Computed values

Y2TiHf3Ir6 (space group Immm)
functional: MACE-MPA-0 (machine-learned potential)
min. optical phonon freq. at Γ (imag. as negative): 41.84 cm⁻¹

Lu₆NiIn₂ (space group P6̄2m)
functional: PBEsol
heat of formation: -0.34 eV per atom

LiAu2Al (space group Fm-3m)
functional: PBEsol
density of states N(E) averaged over approximately E_F ± 0.2 eV: 0.249 states/eV per atom
mean Fermi speed: 12.82 10⁵ m/s
polycrystalline shear modulus in the Voigt-Reuss-Hill approximation: 39.12 GPa
Young's modulus (Voigt–Reuss–Hill average): 105.1 GPa
C11: 135.8 GPa
C12: 99.63 GPa

Au₆In₅ (space group C2/m)
functional: HSE06
calculated bandgap energy: 0.00 eV

ZrMo₂S₈ (space group C2/m)
functional: rev-vdW-DF2
atomic volume: 22.3 Å³ per atom

ordered WSe₀.₅Te₁.₅ (space group Pm), ε_biax = +1.5% in the (001) plane
functional: r2SCAN+D3(BJ)
unit-cell edge length a: 6.351 angstrom
b-axis length: 3.482 angstrom
lattice constant c: 6.942 angstrom
calculated density: 8.974 g/cc
average nearest-neighbor distance: 2.658 angstrom
shortest W–neighbor distance in the first coordination shell: 2.520 angstrom

Ruddlesden-Popper Sr2SnO4 (space group I4/mmm), at 6 GPa
functional: HSE06
calculated lowest direct band-gap energy E_dir: 5.345 eV
directionally averaged hole effective mass (harmonic mean): 1.326 m_0
experiment: Sr2SnO4 (Cmce) at ambient pressure: optical gap 4.6 eV (roughly, at an unstated temperature, by optical absorption)

Ta₂Se₃ (space group P2₁/m), under biaxial strain of +3% in the (001) plane, other dimensions fixed
functional: HSE06
density of states N(E) averaged over approximately E_F ± 0.2 eV: 0.269 states/eV per atom
strain-induced change in total energy: 15.66 meV per atom
mean in-plane normal stress in the tension-positive convention: 4.086 GPa